First-principles data

magnesium orthosilicate (space group P-3m1), (0001) biaxial strain, ε = +2% / r²SCAN+D3(BJ)-ATM / E_strain: 6.162 meV atom⁻¹ / average in-plane stress (σ_xx + σ_yy)/2 (tensile > 0): 4.597 GPa
Au4Si (space group I-42m), [110] axis strained uniaxially by -4.5% / LDA / mean atomic volume: 17 Å^3/atom
SrAuSb (space group P63/mmc) / r²SCAN (remark: without LO-TO splitting) / top zone-centre optical mode: 148 cm⁻¹
Nb6WPt (space group I4/mmm) / r²SCAN / heat of formation: -0.2 eV/atom
Cs2Na2HfSe3S (space group P1) / GGA-PBEsol / electron band mass: 0.45 m0
Ta4Ti2C3 (space group P31m) / GGA-PBEsol / heat of formation: -0.7 eV/atom
CaNi2AgZn2 (space group P-3m1) / GGA-PBEsol / K_0: 78 GPa
Ta3Ga (space group Pm-3n) / SevenNet-0 (machine-learned potential) / modulus of rigidity (Hill average): 48.16 GPa / polycrystalline Young's modulus (Hill): 133.3 GPa / single-crystal elastic constant C11: 259.5 GPa / single-crystal elastic constant C12: 158.3 GPa / single-crystal elastic constant C44: 46.59 GPa / polycrystalline Poisson's ratio ν (Hill average): 0.384
ordered Mg0.25Cd0.75As2 (space group C222) / r²SCAN / K_0: 45 GPa
BaPt4Zn (space group F-43m) / HSE / calculated energy gap: 0.0 eV
hexagonal-diamond Ge (space group P63/mmc), +4.5% shear strain between [0001] and [11-20] / r²SCAN / nearest-neighbor distance averaged over all atoms: 2.440 Å / shortest center-to-vertex distance in the Ge coordination polyhedron: 2.440 Å / first-shell Ge bond distance (max.): 2.470 Å
RbMgTlF4 (space group I4mm) / r²SCAN / ρ_calc: 5.677 g/cm³ / nearest-neighbor distance averaged over all atoms: 2.238 Å / cell parameter a: 4.031 Å / length of lattice vector c: 14.05 Å / ⟨d_NN⟩ (Rb site, 9-fold coordination): 2.907 Å
PbSnS2 (space group R3m) / HSE / ρ_calc: 5.994 g/cm³ / nearest-neighbor distance averaged over all atoms: 2.753 Å / cell parameter a: 4.052 Å / length of lattice vector c: 22.80 Å / first-shell ⟨d⟩ at the S site: 2.902 Å [measured: PbSnS2 (teallite, Pnma): density 6.5 g/cm³ (298 K, X-ray cell volume)]
AgAl5 (space group P-62m) / GGA-PBEsol / mean atomic volume: 17 Å^3/atom
MnNi2 (space group Fd-3m) / PET-OMat-S (machine-learned potential) (remark: not the ground state) / mean atomic volume: 12 Å^3/atom
Ta3W2Ti (space group P4/mmm) / HSE / mean density of states in a window of roughly ±0.2 eV centred on E_F: 0.855 states/eV per atom
AuCuSc2O4 (space group P-6m2), under 4 GPa / GGA-PBEsol / mean atomic volume: 13 Å^3/atom
CdGeIn4O8 (space group R3m) / HISS / calculated energy gap: 1.4 eV
Ti2HfGa5 (space group I4mm) / HSE / mean density of states in a window of roughly ±0.2 eV centred on E_F: 0.431 states/eV per atom
ordered InSb0.75P0.25 (space group Cm), [001] axis strained uniaxially by -1% / HISS / calculated minimum vertical band gap: 0.377 eV / E_strain: 0.853 meV atom⁻¹ / uniaxial normal stress (compression negative): -0.877 GPa
Y2SnS (space group R-3m), at the lattice parameters of Y2GeS / r²SCAN / mean density of states in a window of roughly ±0.2 eV centred on E_F: 0.377 states/eV per atom / Fermi-surface average of v_F: 4.440 10⁵ m/s
ordered Cs0.25Rb0.25K0.5Cl (space group P2/m) / TPSS (remark: doubtful: it includes the strain energy of another functional's geometry) / heat of formation: -2.0 eV/atom
Bi2OS2 (space group P4/nmm), (110) biaxial strain, ε = +1.5% / rSCAN / calculated energy gap: 1.1 eV [measured: unstrained Bi2OS2 (tetragonal layered, CeOBiS2 type, P4/nmm): band gap 0.99 eV (powder, diffuse reflectance)]
V3PtN (space group Pmmm) / MACE-MPA-0 (machine-learned potential) / mean atomic volume: 12 Å^3/atom
VTaNbIr (space group F-43m) / PET-OMAD-S (machine-learned potential) / min. optical phonon freq. at Γ (imag. as negative): 148.4 cm⁻¹
Li2MgZnAs2 (space group P-4m2) / GGA-PBEsol / harmonic average of the effective mass of holes over crystal directions: 0.188 m0 / modulus of rigidity (Hill average): 39.75 GPa / polycrystalline Young's modulus (Hill): 95.63 GPa / single-crystal elastic constant C11: 108.7 GPa / single-crystal elastic constant C12: 22.52 GPa
MnIn (space group P4/mmm) / r²SCAN / magnetic moment: 1.9 μB per atom
BaTeWO6 (space group P3) / GGA-PBEsol / single-crystal elastic constant C33: 43.71 GPa / single-crystal elastic constant C44: 27.87 GPa / polycrystalline Poisson's ratio ν (Hill average): 0.330 / polycrystalline longitudinal elastic wave velocity v_l: 3.477 km/s / polycrystalline transverse sound velocity: 1.753 km/s / Debye characteristic temperature from elastic data: 231.8 K
Al7As5Sb2 (space group R3m) / r²SCAN+SOC (remark: doubtful: it includes the strain energy of another functional's geometry) / heat of formation: -0.5 eV/atom
TiWS2Te2 (space group P-6m2), [11-20] axis strained uniaxially by +1% / HSEsol (remark: doubtful: the cells may be in different spin or electronic states, so their differences needn't come from the stated change) / magnetic moment: 0.0 μB per atom
AgIn2AsS2 (space group I-4m2) / LDA / single-crystal elastic constant C44: 24.75 GPa / polycrystalline Poisson's ratio ν (Hill average): 0.366 / polycrystalline longitudinal elastic wave velocity v_l: 4.147 km/s / polycrystalline transverse sound velocity: 1.909 km/s / Debye characteristic temperature from elastic data: 220.6 K
barium orthothiophosphate (space group R-3m) / r²SCAN / harmonic average of the effective mass of holes over crystal directions: 1.088 m0